DFT results

Crystal & Space group & System & Method & Remark & Result & expt. \\
\hline
USi$_{2}$ & I4$_{1}$/amd, No. 141 & - & OFR2 & - & U spin moment 1.76 μ_B & - \\
Magnéli phase Ti$_{4}$O$_{7}$ & - & after r2SCAN+U structural relaxation & r²SCAN0 & - & computed E$_{g}$^dir 2.32 eV & - \\
AlBr$_{3}$ & P2$_{1}$/c, No. 14 & - & DFT-r2SCAN & - & volume per atom 35.4 Å³ per atom & volume 33.86 Å³/atom (diffraction) \\
spinel CdCr$_{2}$O$_{4}$ & Fd-3m, No. 227 & - & BLYP & of the electrons alone, at long wavelengths & optical refractive index 2.46; optical birefringence 0.000 & - \\
MnIrSn & F-43m, No. 216 & - & r²SCAN+D4 & - & E$_{form}$ -0.32 eV per atom & - \\
BaGa$_{2}$Si$_{2}$O$_{8}$ & C2/c, No. 15 & - & PBE0 & - & a 13.523 angstrom; unit-cell parameter b 13.283 angstrom; lattice parameter c 8.757 angstrom; unit-cell angle β 100.75 deg & - \\
Nb5Si3 & I4/mcm & - & DFT-PBEsol & - & E$_{form}$ -0.73 eV per atom & formation enthalpy -452.2 kJ/mol \\
CeRu₂Si₂ & I4/mmm & - & RPBE & in its own antiferromagnetic order & net spin moment 0.00 μB/atom & - \\
Ba2ZnWO6 & Fm-3m & - & LAK & - & volume per atom 13.8 Å³ per atom & volume 13.37 Å³/atom (diffraction) \\
titanite-type CaSi$_{2}$O$_{5}$ & C2/c, No. 15 & - & BEEF-vdW & - & computed E$_{g}$^dir 5.21 eV & - \\
fluorite CaF$_{2}$ & - & - & optB86b-vdW & - & a 5.450 angstrom & a = 5.45 Å \\
HgSO$_{4}$ & Pmn2$_{1}$, No. 31 & - & HSEsol & - & computed energy gap 3.29 eV & band gap 4.13 eV (298 K, UV-Vis-NIR transmittance) \\
monoclinic CuF$_{2}$ & - & - & DFT-PBEsol & - & a 3.312 angstrom; unit-cell parameter b 4.553 angstrom; lattice parameter c 5.294 angstrom; unit-cell angle β 119.97 deg & a = 3.302, b = 4.56, c = 5.352 Å (295 K, powder X-ray diffraction, on the paper's own axes) \\
HoRh & Pm-3m & - & DFT-PBE & - & volume per atom 19.8 Å³ per atom & volume 19.26 Å³/atom (diffraction) \\
CuSe3Br & Pmna & - & BLYP & it relaxed far from the starting structure & shear modulus (isotropic average) 6.28 GPa; isotropic modulus of elasticity E 16.3 GPa; ν (polycrystalline) 0.298; C$_{11}$ 56.3 GPa; C$_{12}$ 7.3 GPa; C$_{13}$ 11.2 GPa & - \\
half-Heusler HfCoSb & - & - & r²SCAN+D3 & - & a 6.001 angstrom & a = 6.04 Å \\
tetragonal BaWO$_{4}$ & - & - & DFT-PBEsol & - & total (electronic + ionic) dielectric constant 9.4 & static permittivity 8.4 (powder, microwave permittivity measurement) \\
Heusler Co$_{2}$FeSi & - & - & LAK & - & a 5.680 angstrom & a = 5.64 Å (298 K) \\
double perovskite Ba$_{2}$EuSbO$_{6}$ & - & - & DFT-PBE & - & volume per atom 15.8 Å³ per atom & volume 15.29 Å³/atom (diffraction) \\
pyrite FeS2 & Pa-3 & - & BEEF-vdW & - & Fe spin moment 0.00 μ_B & - \\
Ca2Ge & Pnma & - & DFT-PBEsol & - & E$_{form}$ -0.65 eV per atom & - \\
AlI3 & P21/c & - & r²SCAN+D4 & - & a 9.674 angstrom; unit-cell parameter b 6.149 angstrom; lattice parameter c 12.032 angstrom; unit-cell angle β 108.00 deg & - \\
zinc-blende AlP & F-43m & - & HSE06+D3 & - & computed E$_{g}$^dir 4.45 eV & smallest direct gap 3.62 eV (zincblende, 298 K) \\
sinoite (Si$_{2}$ON$_{2}$) & - & - & DFT-r2SCAN & - & E$_{form}$ -1.83 eV per atom & formation enthalpy -888 kJ/mol (powder, 298.15 K, Knudsen-cell mass spectrometry) \\